Calculated properties

crystal  symmetry  case  functional  remark  result  expt.
Cu2CdSiTe4  Ama2  -  r²SCAN  -  lattice parameter a 8.577 Å; lattice parameter b 8.629 Å; unit cell dimension c 12.16 Å; density ρ 5.743 g/cm³; avg. NN distance rNN 2.597 Å  Cu2CdSiTe4 (stannite, I-42m): density 5.86 g/cm³ (300 K, X-ray)
Cd3ZnS2Te2  Pmm2  -  GGA-PBEsol  -  hole effective mass (harmonic mean over directions) 0.167 m₀; G_VRH 17.20 GPa; polycrystalline Young's modulus (Hill) 46.53 GPa; Poisson's ratio (Voigt–Reuss–Hill average) 0.353; polycrystalline longitudinal sound velocity 3.737 km s⁻¹  -
Al4InSb4As  I-4, No. 82  -  PET-OMAD-S+D3(BJ) (machine-learned potential)  without LO-TO splitting  ω_max(Γ) 336 1/cm  -
BiAu3Se4  I-42m, No. 121  -  PET-OMat-S (machine-learned potential)  -  volume per atom 28.7 Å3/atom  -
NbTa3K4O12  Im-3m, No. 229  -1% biaxial strain in the (111) plane  HSE  -  volume per atom 12.5 Å3/atom  -
SnMg2O4  C2/m, No. 12  -0.75% uniaxial strain along [100]  HSE  -  volume per atom 11.7 Å3/atom  -
Al2Ag2TaGe  I4/mmm, No. 139  -  r²SCAN  -  density ρ 8.566 g/cm³; avg. NN distance rNN 2.810 Å; lattice parameter a 3.973 Å; unit cell dimension c 25.70 Å; average distance from the Ag site to its 8 nearest neighbors 2.820 Å  -
Sc2Ni3  Cmce  -  SevenNet-0 (machine-learned potential)  -  formation enthalpy -0.52 eV/atom  -
ZrSn2HfSe8  P3m1, No. 156  -  r²SCAN0  -  computed minimum direct band gap 2.563 eV  -
Sr2ZrNbO6  Fm-3m  -  GGA-PBEsol  -  DOS within ~0.2 eV of EF 0.202 states/eV per atom  -
TaKO3  Cmmm, No. 65  -  HSE  -  computed energy band gap 3.66 eV  TaKO3 (Pm-3m): band gap 3.5 eV (powder, diffuse reflectance)
Al2Ga3Zr3  Pmmm, No. 47  -  HSE  -  formation enthalpy -0.58 eV/atom  -
InCuSbO4  Imma, No. 74  -  PBEsol+D3(BJ)  doubtful: it includes the strain energy of another functional's geometry  formation enthalpy -1.12 eV/atom  -
Ti5Cu4Pt  P4/mmm  -  r²SCAN  -  density ρ 7.807 g/cm³; avg. NN distance rNN 2.658 Å; lattice parameter a 3.081 Å; unit cell dimension c 15.43 Å; mean radius of the first coordination shell around the copper site 2.755 Å  -
IrGd5LaSe2  Amm2, No. 38  -  HSE  -  magnetic moment 4.31 μB/atom  -
AsS  C2/c  -  optB88-vdW  -  computed minimum direct band gap 1.498 eV  -